First-principles data

## monoclinic CeHfO4 in P2_1, No. 4
DFT (r2SCAN) results
remark: without LO-TO splitting
highest phonon wavenumber at q = 0 (without LO–TO splitting): 683 cm-1

## monoclinic ordered Zr0.5Ti0.5O2 in Pc, No. 7
DFT (r2SCAN) results
remark: without LO-TO splitting
highest phonon wavenumber at q = 0 (without LO–TO splitting): 862 cm-1
experiment: Zr0.5Ti0.5O2 (zirconium titanate, Zr/Ti disordered, Pbcn): highest zone-centre phonon = 790 cm⁻¹ (powder, Raman spectroscopy)

## Ba3Hg2O5 in P-3m1
r2SCAN+rVV10 results
remark: without LO-TO splitting
highest phonon wavenumber at q = 0 (without LO–TO splitting): 717 cm-1

## CsTa(BO3)2 in R-3m
hybrid DFT (HSE06) results
remark: without LO-TO splitting
highest phonon wavenumber at q = 0 (without LO–TO splitting): 1250 cm-1